Simulation summary

At the PBEsol level, a Re(Mn) center in MnAgIn2Te4 (I-42m) (1 out of 4) shows a density of states within about 0.4 eV of the Fermi energy of 0.372 states/eV per atom, a spin polarisation near the Fermi level of -28.11 %, a total spin moment per cell of 13.54 Bohr magnetons and a maximum spin magnetic moment on a single atom of 4.101 Bohr magnetons.
At the r2SCAN level, a Li(i)^× center in Ba3Mn2WO9 (P-3m1) (30-atom host supercell) shows a total spin moment per cell of 17 Bohr magnetons and a maximum spin magnetic moment on a single atom of 3.744 Bohr magnetons.
According to HSEsol, Nb2W2O11 (R-3m) has a theoretical lowest direct band-gap energy E_dir of 3.684 eV.
At the mBEEF level, a V(O)^× center (site 2 of 4) in Sr3NbTi2O9 (Cmmm) (30-site supercell, all Δμ = 0 relative to the elemental phases) (remark: doubtful: it includes the strain energy of another functional's geometry) shows a formation energy E_f of 6.44 eV.
According to r2SCAN, a Pb(Sn) center in Ca6Sn2O (Fm-3m) (1 out of 8) has a ΔE_sub of 0.17 eV.
According to LDA, CuGaTeS (Cc) (remark: doubtful: it includes the strain energy of another functional's geometry) has an energy relative to the composition-weighted average of CuGaTe2 and CuGaS2 in their I-42d forms of 30.85 meV per atom.
At the PET-OMAD-S (machine-learned potential) level, AlAs shows a V/N of 22.9 Å3/atom. In the lab, AlAs (F-43m) shows a volume of 22.67 Å³/atom (diffraction).
According to HSE06, the (110) Hf3RuZn2 surface (P4/mmm) (6.9-Å-thick slab) (remark: doubtful: it includes the strain energy of another functional's geometry) has a γ_surf of 1.98 J m-2.
According to r2SCAN+D3(BJ)-ATM, a Hf(Zr) center (next to 1 B and 5 N) in Zr5BN4 (I4/m) (1 out of 15) has a density of states within about 0.4 eV of the Fermi energy of 0.264 states/eV per atom.
According to HSE06, FeSeS (P21/c) has a theoretical Eg of 2.24 eV.
At the r2SCAN level, a Zn(Ag) center (3-fold site) in Ag4TeO4S (P213) (1 out of 16) shows a cell parameter a of 8.732 Å, an average distance from the dopant site to its 3 nearest neighbors of 2.031 Å and a volume change per atom of -0.315 %.
According to PET-OMat-S (machine-learned potential), the (101) PdTl2 surface (I4/mcm) (8.7-Å-thick slab) has a γ_surf of 0.38 J m-2.
According to r2SCAN, ordered BaInAs0.5P0.5 (Pmn21) has a V/N of 31.3 Å3/atom.
At the AM05 level, a Hf(Y) center in LaYRu2Zn (Cm) (1 out of 6) (remark: doubtful: it includes the strain energy of another functional's geometry) shows a ΔE_sub of 0.09 eV.
At the vdW-DF2 level, Zn substituting for Sn in HfPd9Sn2 (P4/mmm) (1 in 4) shows a density of states within about 0.4 eV of the Fermi energy of 0.430 states/eV per atom.
At the PBEsol level, an In(Ga) center in Fe6GaSi (P4/mmm) (1 out of 4) shows a density of states within about 0.4 eV of the Fermi energy of 0.928 states/eV per atom, a spin polarisation near the Fermi level of -7.05 %, a total spin moment per cell of 43.21 Bohr magnetons and a maximum spin magnetic moment on a single atom of 2.575 Bohr magnetons.